DFT results

Mg2NiCu3 (R-3m) by HSE06 (remark: without LO-TO splitting) => ω_max(Γ) 304 cm⁻¹
Hg3La2Sr (P4/mmm), +3% shear, axes [100] and [001] by r2SCAN (remark: without LO-TO splitting) => ω_max(Γ) 106 cm⁻¹
Bi2O4Sr (C2/m) by r²SCAN+D3(BJ) (remark: without LO-TO splitting) => ω_max(Γ) 680 cm⁻¹
AgAlTa (P4/nmm) by PET-OMat-S (machine-learned potential) (remark: without LO-TO splitting) => ω_max(Γ) 252 cm⁻¹
α-oxygen (C2/m) by HSE06+D3(BJ) (remark: without LO-TO splitting) => ω_max(Γ) 1694 cm⁻¹
ScAsTe (P4/nmm) by HSE06 (remark: without LO-TO splitting) => ω_max(Γ) 217 cm⁻¹
AuY (P63/mmc) by HSE06 (remark: without LO-TO splitting) => ω_max(Γ) 143 cm⁻¹
Cd5S4Te2Zn (P3m1) by Stillinger-Weber (force field) (remark: without LO-TO splitting) => ω_max(Γ) 437 cm⁻¹
rock-salt calcia, +3% shear, axes [110] and [001] by r2SCAN (remark: without LO-TO splitting) => ω_max(Γ) 293 cm⁻¹ [measured: unstrained CaO (Fm-3m): highest zone-centre phonon 295 cm⁻¹ (infrared dielectric response)]
B2FeO6Y (R-3) by PBEsol (remark: not the ground state; without LO-TO splitting) => ω_max(Γ) 1211 cm⁻¹
rock-salt scandium mononitride (Fm-3m), biaxially strained by -3% in the (110) plane by r2SCAN (remark: without LO-TO splitting) => ω_max(Γ) 397 cm⁻¹ [measured: ScN (Fm-3m): highest zone-centre phonon 340.7 cm⁻¹ (film, spectroscopic ellipsometry)]
Sn2ClF5 (I4mm) by PBEsol (remark: without LO-TO splitting) => ω_max(Γ) 511 cm⁻¹
MoRu2W (Cmmm) by PET-OMAD-S (machine-learned potential) (remark: without LO-TO splitting) => ω_max(Γ) 228 cm⁻¹
BrCl3Cs2I2Sn (Fmm2) by PBEsol (remark: without LO-TO splitting) => ω_max(Γ) 273 cm⁻¹
wurtzite BeO (P63mc), -0.75% uniaxial strain along [0001] by PBEsol (remark: without LO-TO splitting) => ω_max(Γ) 874 cm⁻¹ [measured: unstrained BeO (bromellite, P63mc): highest zone-centre phonon 1097 cm⁻¹ (Raman)]
AlIn2N4Sc (I4/mmm), 8 GPa by r2SCAN (remark: without LO-TO splitting) => ω_max(Γ) 644 cm⁻¹
AlAs2Ga3Sb2 (Pmm2), biaxially strained by +1.6% in the (100) plane by HSE06 (remark: without LO-TO splitting) => ω_max(Γ) 352 cm⁻¹
pyrochlore lutetium titanate, 1.5 GPa by PBEsol (remark: without LO-TO splitting) => ω_max(Γ) 793 cm⁻¹
Ba2Cl6RbTl (R3) by PBEsol (remark: without LO-TO splitting) => ω_max(Γ) 211 cm⁻¹
AuWZr2 (Fm-3m) by EAM (force field) (remark: without LO-TO splitting) => ω_max(Γ) 167 cm⁻¹
Ba2LaNbO6 (I4/m), +0.8% [100] uniaxial strain by PET-OMAD-S (machine-learned potential) (remark: without LO-TO splitting) => ω_max(Γ) 734 cm⁻¹
CV2 (P-3m1), +2% [0001] uniaxial strain by HSE12 (remark: without LO-TO splitting) => ω_max(Γ) 701 cm⁻¹
LaSiZn (P63/mmc) by HSE12s (remark: without LO-TO splitting) => ω_max(Γ) 326 cm⁻¹
HgPb3Te6Zn2 (C2/m) by PBEsol (remark: without LO-TO splitting) => ω_max(Γ) 126 cm⁻¹